First-principles data

Q: What does DFT (r2SCAN) give for orthorhombic ordered Hf0.5Zr0.25Ti0.25Ir2Zn (Imm2, No. 44)?
A: The ΔHf is -0.72 eV per atom.

Q: What does DFT (r2SCAN) give for tetragonal GaAl2N3 (I-4m2, No. 119)?
A: The calculated band gap Eg is 3.78 eV.
When GaAl2N3 (alloy, P63mc) is measured, the band gap is 4.87 eV (film, optical transmittance and reflectance).

Task: estimate the MACE-MPA-0 (machine-learned potential) result for a neutral Ba vacancy (12-fold site) in Ba3Nb2S7 (I4/mmm) (24-atom cell, from the pure elements).
Answer: ΔEf 4.52 eV

Task: estimate the DFT (r2SCAN) result for the scheelite-type CsTcO4 (100) surface (I4_1/a, No. 88) (9.0 Å film).
Answer: ionization energy 7.54 eV

Task: estimate the DFT-LDA result for the tetragonal BaAl2Ge2 (101) surface (I4/mmm, No. 139) (16.1 Å film).
Answer: work function φ 4.22 eV

Task: estimate the DFT (PBEsol) result for hexagonal YbAgGe (P-62m, No. 189).
Answer: C33 113.7 GPa, C44 56.48 GPa, ν (Hill average) 0.292, longitudinal sound velocity vl (polycrystalline) 3.662 km s⁻¹, transverse elastic wave velocity in the polycrystal 1.984 km s⁻¹ and θD from the mean sound velocity 243.2 K
Experiment gives YbAgGe (P-62m) a C33 of 39.7 GPa (ZrNiAl type, single crystal, 4.2 K, ultrasonic phase comparison) and a C44 of 34.4 GPa (hexagonal, single crystal, 4.2 K, zero field, ultrasonic phase comparison).

Task: estimate the PBEsol+SOC result for Pt substituting for Ir in UIrSi3 (I4mm) (1 in 5) (remark: doubtful).
Answer: density of states within about 0.4 eV of the Fermi energy 1.236 states/eV per atom, M_tot per cell 7.827 μ_B, maximum local spin moment 1.502 μ_B and largest orbital moment magnitude on any atom 1.864 μ_B

Task: estimate the r²SCAN+D3(BJ) result for monoclinic V3Te4Se2 (Cm, No. 8).
Answer: average distance d_avg from Te to the 3 nearest atoms 2.675 Å and average distance d_avg from Se to the 3 nearest atoms 2.492 Å

Task: estimate the DFT (PBEsol) result for the cubic Cr (311) surface (Im-3m, No. 229) (8.9 Å film).
Answer: surface energy σ 3.94 J/m2
When Cr (bcc, Im-3m) is measured, the mean surface energy is 2.32 J/m² (best value, extrapolated to 0 K).

Task: estimate the PET-OMat-S (machine-learned potential) result for a neutral Sb vacancy defect (Vac_Sb) (next to 1 Al and 3 In) in trigonal InAl2As2Sb (P3m1, No. 156) (48-atom cell, from the pure elements).
Answer: ΔEf 0.63 eV

Task: estimate the hybrid DFT (HSE06) result for monoclinic ordered ZnSn0.5Si0.5P2 (C2, No. 5).
Answer: cell volume per atom 20.8 Å^3/atom

Task: estimate the BEEF-vdW result for the (100) surface of CaGa4 (I4/mmm) (10.8 Å film) (remark: doubtful: it includes the strain energy of another functional's geometry).
Answer: surface energy σ 0.53 J/m2

Task: estimate the DFT (PBEsol) result for the (001) surface of Nb5Se4 (I4/m) (6.8 Å film).
Answer: density of states within about 0.2 eV of the Fermi energy 0.643 states/eV per atom

Q: What does HISS give for the (001) surface of SbVO4 (P21/c) (10.3 Å film) (remark: not the ground state; doubtful)?
A: The calculated band gap Eg is 1.93 eV.

Q: What does r²SCAN+D3(BJ)-ATM+SOC give for Zn-site Cu (Cu_Zn) (next to 4 Ca and 4 Sr) in tetragonal ordered Sr0.5Ca1.5Zn (P4mm, No. 99) (1 in 8)?
A: The density of states within about 0.4 eV of the Fermi energy is 0.782 states/eV per atom.

Task: estimate the r²SCAN+rVV10 result for the (001) surface of Ru2Si (C2/m) (21.7 Å film) (remark: doubtful: it includes the strain energy of another functional's geometry).
Answer: surface energy σ 2.96 J/m2

Task: estimate the PET-MAD-S 1.6 (machine-learned potential) result for the (110) surface of Sc5Cu4Al (P4/mmm) (9.1 Å film).
Answer: surface energy σ 1.44 J/m2

Task: estimate the DFT (PBEsol) result for tetragonal Nb3W2Mo (P4mm, No. 99).
Answer: density of states within about 0.2 eV of the Fermi energy 0.609 states/eV per atom, polycrystalline shear modulus in the Voigt-Reuss-Hill approximation 91.57 GPa, modulus of elasticity (Hill average) 243.8 GPa, C11 415.9 GPa, C12 158.9 GPa and C13 157.7 GPa

Q: What does MACE-MPA-0 (machine-learned potential) give for Nb-site Sb (Sb_Nb) in L10 NbIr (1 in 16)?
A: The substitutional energy is 0.99 eV.

Task: estimate the PBEsol+U result for Al-site Cd (Cd_Al) (site 1 of 2) in orthorhombic ordered Sc0.25In0.25Al0.5N (Pmm2, No. 25) (1 in 8) (remark: doubtful).
Answer: M_tot per cell 0.019 μ_B and maximum local spin moment 0.002 μ_B

Q: What does rSCAN give for monoclinic WHfTe2S2 (Cm, No. 8)?
A: The density of states within about 0.4 eV of the Fermi energy is 0.509 states/eV per atom.

Task: estimate the DFT (r2SCAN) result for the tetragonal TiTa2Ge2 (100) surface (P4/mbm, No. 127) (6.7 Å film).
Answer: work function φ 4.32 eV

Q: What does r²SCAN+D4 give for the monoclinic K2HSBr (010) surface (P2_1/m, No. 11) (12.0 Å film)?
A: The calculated smallest direct gap is 3.718 eV.

Q: What does HISS give for the rhombohedral RbBiF6 (11-20) surface (R-3, No. 148) (7.8 Å film)?
A: The ionization energy is 12.39 eV.